1. CrSi in P4/nmm, (1 0 1) slab, 10.3 Å thick film: HISS calculated bandgap 0.00 eV; vs lab value: bulk CrSi (P213): band gap 0 eV (metallic, no gap)
2. Cu2GaTi in Fm-3m, (1 1 0) slab, 6.3 Å thick film: HSE calculated bandgap 0.00 eV
3. Pd2Cd in P-1: r²SCAN calculated bandgap 0.00 eV
4. NbV3Mo2Si4 in Amm2: GGA-PBEsol calculated bandgap 0.00 eV
5. Ru2CoCuAl2 in P4/mmm, (110) surface, 8.2 Å film: HSE calculated bandgap 0.00 eV
6. IrMgSc2, film with its surfaces parallel to the (110) planes, thickness ≈ 9 Å, indices referred to the ordered cell, Co substituted for the outermost Ir: GGA-PBEsol calculated bandgap 0.00 eV
7. Mo3Ti in Cmmm: HSE calculated bandgap 0.00 eV
8. RbK2H2F in I4/mmm: HSE calculated bandgap 4.88 eV
9. Ru2V5 in C2/m, (1 0 0) slab, 13.9 Å thick film: HSE calculated bandgap 0.00 eV
10. AgPt2 in P2_1/m, (1 0 0) slab, 8.1 Å thick film: r2SCAN+SOC calculated bandgap 0.00 eV
11. NiSi2Sr in R-3m, (10-10) slab, 4.5 Å thick film: TM calculated bandgap 0.00 eV
12. UNi2As2 in P4/nmm: HSE calculated bandgap 0.00 eV
13. CaIrLa2 in R-3m, (11-20) slab, 4.1 Å thick film: HSE calculated bandgap 0.00 eV
14. Al2As2Ga4NP3 in Pm: r²SCAN calculated bandgap 0.00 eV
15. LiO3Ta in Cmcm, (0 1 0) slab, 7.5 Å thick film: GGA-PBEsol calculated bandgap 0.00 eV; vs lab value: bulk LiO3Ta (R3c): band gap 4.53 eV (powder, diffuse reflectance)
16. Ca2Pt2Pd2P3 in I-4m2, (100) surface, 4.1 Å film: HSE calculated bandgap 0.00 eV
17. O7Y2Zr2 in C2/m, (0 1 0) slab, 9.4 Å thick film: HSE12 calculated bandgap 5.55 eV
18. CuSr2 in I4/mcm: HSEsol calculated bandgap 0.00 eV
19. Ni3Si4 in C2/m, (0 1 0) slab, 9.0 Å thick film: HSE calculated bandgap 0.00 eV
20. Al3CoIrNi in Amm2, (0 1 0) slab, 8.2 Å thick film: HSE calculated bandgap 0.00 eV
21. Ge4Ni3Pd4Ti in P-42m, (0 0 1) slab, 12.8 Å thick film: GGA-PBEsol calculated bandgap 0.00 eV
22. AlCNb in P4/nmm, (1 1 0) slab, 8.9 Å thick film: HSE calculated bandgap 0.00 eV
23. Co4Ge2La3ScSi2 in I4mm: r²SCAN calculated bandgap 0.00 eV
24. MoO3Y in Pnma: HSE (remark: not the ground state) calculated bandgap 1.69 eV
25. Cu2CdGeS3Se in Cm, (010) surface, 11.7 Å film: HSE03 calculated bandgap 1.81 eV
26. In4IrLa in Pmma: HSE calculated bandgap 0.00 eV
27. CeCoGeH in P4/nmm, (1 0 0) slab, 9.9 Å thick film: HSE calculated bandgap 0.18 eV
28. Cl2HRb3, film with its surfaces parallel to the (11-20) planes, thickness ≈ 9 Å, indexed as {110} in the underlying cubic cell, K substituted for the outermost Rb: GGA-PBEsol calculated bandgap 2.79 eV
29. ordered MoSi0.5Ge1.5 in Cm, (0 1 0) slab, 9.8 Å thick film: HSE calculated bandgap 0.00 eV
30. Ca3Cu2O5 in Immm: r2SCAN+D4 calculated bandgap 0.00 eV
31. CrMo2W in P4/mmm, (1 1 0) slab, 6.5 Å thick film: GGA-PBEsol calculated bandgap 0.00 eV
32. InS3Sb in C2/m, 2D slab, 2L: HSE06+D3 calculated bandgap 1.82 eV